Simulation summary

| Formula | Space group | Case | Method | Remark | Result | measured |
|---|---|---|---|---|---|---|
| orthorhombic ordered Hf$_{0.5}$Ti$_{0.5}$OsAs | Amm2, #38 | +1% biaxial strain in the (100) plane, other dimensions held | DFT-LDA | - | E$_{strain}$ 5.086 meV per atom; mean in-plane stress (negative in compression) 5.363 GPa | - |
| Na2PtO2 | Immm | +2.4% biaxial strain in the (001) plane, other dimensions held | GGA-PBE | without LO-TO splitting | highest Γ-point phonon frequency 516 1/cm | - |
| Al4TeSeS2 | P3m1 | +0.5% biaxial strain in the (0001) plane | HSE06 hybrid DFT | doubtful: it includes the strain energy of another functional's geometry | E$_{strain}$ -2.371 meV per atom | - |
| monoclinic MgCd$_5$S$_3$Se$_3$ | Pm, #6 | - | GGA-PBEsol | - | heat of formation -0.7 eV atom⁻¹ | - |
| ε-iron monosilicide | P2$_1$3, #198 | +2.4% uniaxial strain along [001] | HSE06 hybrid DFT | doubtful: the step to a band edge, which was taken from another method's bands, may not hold here | calculated band gap 1.4 eV | unstrained FeSi (cubic B20, P213): band gap 0.07 eV (single crystal, infrared reflectivity) |
| rhombohedral Mn$_2$Fe$_2$Pt$_{11}$Ge$_5$ | R$\bar{3}$m, #166 | - | GGA-PBE | - | heat of formation -0.2 eV atom⁻¹ | - |
| orthorhombic Ti$_3$Al$_5$ | Pmmm, #47 | +1% biaxial strain in the (010) plane | GGA-PBEsol | - | maximum distance from Al to its first-shell neighbors 2.930 Å; lattice strain perpendicular to the (010) planes -0.772 % | - |
| Ga7N6As | R3m | - | DFT-LDA | - | calculated band gap 0.0 eV | - |
| orthorhombic ordered BaZr$_{0.5}$Ti$_{0.5}$O$_3$ | Pmm2, #25 | +1.5% uniaxial strain along [001] | HSE06 hybrid DFT | - | calculated band gap 3.9 eV | unstrained BaZr0.5Ti0.5O3 (alloy, Pm-3m): band gap 3.3 eV (diffuse reflectance) |
| NbW | Pm-3m | - | GGA-PBE | - | volume 17 A^3/atom | - |
| trigonal Ba$_2$SrTi$_3$O$_9$ | P3m1, #156 | - | MACE-MPA-0+D3(BJ) (machine-learned potential) | without LO-TO splitting | highest Γ-point phonon frequency 792 1/cm | - |
| cubic V$_6$SnSb | Pm$\bar{3}$, #200 | - | GGA-PBE | - | B$_0$ 169 GPa | - |
| orthorhombic ordered Ti$_{0.5}$Hf$_{0.5}$O$_2$ | Cmmm, #65 | +1.6% biaxial strain in the (001) plane, other dimensions held | DFT-LDA | - | direction-averaged hole mass m$_h$ (harmonic mean) 2.235 mₑ; E$_{strain}$ 8.308 meV per atom; mean in-plane stress (negative in compression) 7.702 GPa | - |
| cubic ordered InSb$_{0.75}$P$_{0.25}$ | P$\bar{4}$3m, #215 | - | AM05 | - | minimum optical phonon frequency ω$_{min}$ at the Γ point (imaginary modes negative) 42.21 1/cm | - |
| fcc indium metal | - | - | revPBE | - | mean density of states in a window of roughly ±0.2 eV centred on E$_F$ 0.468 states/eV per atom; Fermi velocity averaged over the Fermi surface 13.93 10⁵ m/s | - |
| hexagonal close-packed iridium | - | at 5 GPa | r2SCAN meta-GGA | doubtful | Fermi velocity averaged over the Fermi surface 5.497 10⁵ m/s | - |
| rhombohedral Cu$_3$VSeS$_3$ | R3m, #160 | +1.5% biaxial strain in the (0001) plane | SevenNet-l3i5 (machine-learned potential) | - | volume 21 A^3/atom | - |
| orthorhombic Gd$_2$Pd$_3$Ge$_2$ | Pmma, #51 | - | PBE+U | - | heat of formation -0.8 eV atom⁻¹ | - |
| monoclinic SrV$_2$F$_{10}$ | C2, #5 | - | PBE+U | - | maximum atom-resolved spin moment 0.980 μ_B | - |
| hexagonal SrTiGa$_4$ | P6/mmm, #191 | - | PET-OMat-S (machine-learned potential) | - | heat of formation -0.3 eV atom⁻¹ | - |
| rhombohedral CrZrCN | R3m, #160 | -1.5% biaxial strain in the (0001) plane, other dimensions held | r2SCAN+rVV10 | not the ground state | net spin moment 0.7 μB per atom | - |
| CdZnSSe | P3m1 | +2% biaxial strain in the (0001) plane | HSE06@PBE | - | calculated band gap 1.5 eV | Cd0.5Zn0.5S0.5Se0.5 (wurtzite, P63mc): band gap 2.43 eV (film, 300 K, optical transmission) |
| orthorhombic Mn$_9$Pd$_2$Pb | Imm2, #44 | - | GGA-PBE | - | lattice constant a 3.793 Å; lattice parameter b 3.858 Å; c lattice constant 23.47 Å | - |
| monoclinic GaAl$_2$P$_2$As | Cm, #8 | - | GGA-PBE | - | direction-averaged hole mass m$_h$ (harmonic mean) 0.311 mₑ | - |
| orthorhombic TiSnO$_4$ | Pnc2, #30 | -0.8% uniaxial strain along [010] | GGA-PBEsol | - | E$_{strain}$ 0.346 meV per atom; uniaxial stress (+ tensile, − compressive) -1.185 GPa | - |
| orthorhombic LaZn$_2$Pt$_3$ | Cmmm, #65 | -0.8% uniaxial strain along [010] | PET-OMat-S (machine-learned potential) | - | volume 18 A^3/atom | - |
| YScInN3 | P3m1 | - | GGA-PBEsol | - | volume 13 A^3/atom | - |
| B20 ruthenium monosilicide | - | -0.75% biaxial strain in the (001) plane | PBE0 | doubtful: the step to a band edge, which was taken from another method's bands, may not hold here | calculated lowest direct bandgap 1.564 eV | unstrained RuSi (P213): band gap 0.26 eV (electrical transport) |
| D03 Mn$_3$Ge | - | - | DFT-LDA | doubtful: it includes the strain energy of another functional's geometry | energy relative to the P63/mmc phase -68.24 meV per atom | - |
| monoclinic IrNi$_3$Ge$_2$Si$_2$ | Pm, #6 | +4.5% biaxial strain in the (100) plane | r2SCAN meta-GGA | - | calculated band gap 0.0 eV | - |
| tetragonal CeRhCd$_2$In$_3$ | P$\bar{4}$m2, #115 | - | GGA-PBEsol | - | lattice constant a 4.609 Å; c lattice constant 7.451 Å; crystallographic density D$_x$ 8.521 g/cc; nearest-neighbor distance averaged over all atoms 2.859 Å | - |
| hexagonal La$_2$YAlO$_6$ | P$\bar{6}$m2, #187 | - | r2SCAN meta-GGA | - | calculated band gap 4.0 eV | - |